Simulation summary

## Ga₂Au₆Cu (#12)
DFT-r2SCAN results
imaginary part of the interband dielectric function at 3 eV: 7.9
imaginary part of the interband dielectric function at 5 eV: 5.2

## glaserite-type Tl2MoO4 (P-3m1)
DFT-r2SCAN results
mean atomic volume: 19.8 A^3/atom
expt.: volume = 19.68 Å³/atom (350 K, diffraction)